Simulation summary

Q: What does rev-vdW-DF2 give for monoclinic Mg3Bi2S2Cl8 [C2/m] (remark: doubtful)?
A: The direction-averaged hole mass m_h (harmonic mean) is 2.206 m_0.

Q: What does GGA-PBEsol give for tetragonal B2PAs [I-42d] (+1.6% uniaxial strain along [001], other dimensions held)?
A: The direction-averaged hole mass m_h (harmonic mean) is 0.258 m_0, the strain energy is 2.789 meV atom⁻¹ and the axial stress under uniaxial loading (tensile positive) is 4.893 GPa.

Q: What does r²SCAN give for RbSeO4F [P-1] (on the lattice of RbSO4F) (remark: doubtful)?
A: The direction-averaged hole mass m_h (harmonic mean) is 6.409 m_0.

Q: What does r²SCAN give for trigonal ordered Cs1.5Rb0.5KSb [P3m1] (remark: doubtful)?
A: The direction-averaged hole mass m_h (harmonic mean) is 1.363 m_0.

Task: estimate the r²SCAN result for trigonal CsHgGaF6 [P312] (+1.5% shear strain between [11-20] and [1-100]) (remark: doubtful: two programs disagree under PBEsol).
Answer: direction-averaged hole mass m_h (harmonic mean) 8.952 m_0

Task: estimate the r²SCAN result for orthorhombic Rb2MgIBr3 [Immm].
Answer: direction-averaged hole mass m_h (harmonic mean) 1.059 m_0

Q: What does LDA give for MgLi2SiS2Se2 [C2]?
A: The direction-averaged hole mass m_h (harmonic mean) is 1.327 m_0.

Q: What does mBJ give for β-SnSe [Cmcm] (+2% uniaxial strain along [001])?
A: The direction-averaged hole mass m_h (harmonic mean) is 0.128 m_0.
In experiments on unstrained SnSe (orthorhombic Pnma (layered, black-phosphorus-like)), the hole mass is 0.2 m_e (Shubnikov-de Haas oscillations).

Task: estimate the HSE result for tetragonal CaTiO3 [I4/mcm] (+1.5% uniaxial strain along [110], other dimensions held) (remark: doubtful).
Answer: direction-averaged hole mass m_h (harmonic mean) 1.758 m_0

Task: estimate the r²SCAN+D3(BJ) result for hexagonal MgPtO3 [P6_322] (remark: doubtful).
Answer: direction-averaged hole mass m_h (harmonic mean) 2.710 m_0

Q: What does LDA give for monoclinic C10H10F6IN2P [C2/m] (-1.5% biaxial strain in the (100) plane) (remark: doubtful)?
A: The direction-averaged hole mass m_h (harmonic mean) is 1.681 m_0.

Q: What does r²SCAN give for trigonal CsAlSe2O8 [P-3m1] (at 8 GPa) (remark: doubtful)?
A: The direction-averaged hole mass m_h (harmonic mean) is 1.755 m_0.

Task: estimate the GLLB-SC result for tetragonal SrCu2SiS4 [P-42c] (at 6 GPa).
Answer: direction-averaged hole mass m_h (harmonic mean) 1.711 m_0

Q: What does AM05 give for higher manganese silicide Mn4Si7 (-1.6% uniaxial strain along [001])?
A: The direction-averaged hole mass m_h (harmonic mean) is 1.796 m_0.

Q: What does GGA-PBEsol give for orthorhombic ordered MgSn0.5Si0.5N2 [Aem2] (remark: doubtful)?
A: The direction-averaged hole mass m_h (harmonic mean) is 0.906 m_0.

Q: What does TASK give for orthorhombic Ge4H11NO2Te [Pmn2_1]?
A: The direction-averaged hole mass m_h (harmonic mean) is 2.730 m_0.

Q: What does r²SCAN give for orthorhombic LuGa2Al4P7 [Imm2] (at 0.5 GPa)?
A: The direction-averaged hole mass m_h (harmonic mean) is 0.527 m_0.

Task: estimate the mBEEF result for rhombohedral CuTeBiSe [R3m].
Answer: direction-averaged hole mass m_h (harmonic mean) 0.328 m_0

Q: What does TM give for rhombohedral NiO [R-3m]?
A: The direction-averaged hole mass m_h (harmonic mean) is 0.923 m_0 and the largest on-site spin moment is 1.461 Bohr magnetons.
In experiments on it, the ordered moment is 1.8 μB (NaCl type, rhombohedrally distorted, for Ni). In experiments on NiO (rocksalt, Fm-3m), the hole mass is 6 m_e.

Q: What does GLLB-SC give for zinc-blende CdSe (+0.75% uniaxial strain along [111])?
A: The direction-averaged hole mass m_h (harmonic mean) is 0.235 m_0.
In experiments on unstrained CdSe (P63mc), the hole mass is 0.6 m_e.

Q: What does r²SCAN give for tetragonal NaIn3As2Se2 [P-4m2]?
A: The direction-averaged hole mass m_h (harmonic mean) is 0.244 m_0.

Task: estimate the GLLB-SC result for zinc-blende Si0.5Sn0.5 (+0.75% biaxial strain in the (111) plane).
Answer: direction-averaged hole mass m_h (harmonic mean) 0.115 m_0

Task: estimate the HSE result for YBiO4 [I41/amd] (remark: doubtful).
Answer: direction-averaged hole mass m_h (harmonic mean) 0.927 m_0

Q: What does rVV10 give for triclinic C6H6In2F2O4 [P-1] (at 1 GPa) (remark: doubtful)?
A: The direction-averaged hole mass m_h (harmonic mean) is 2.556 m_0.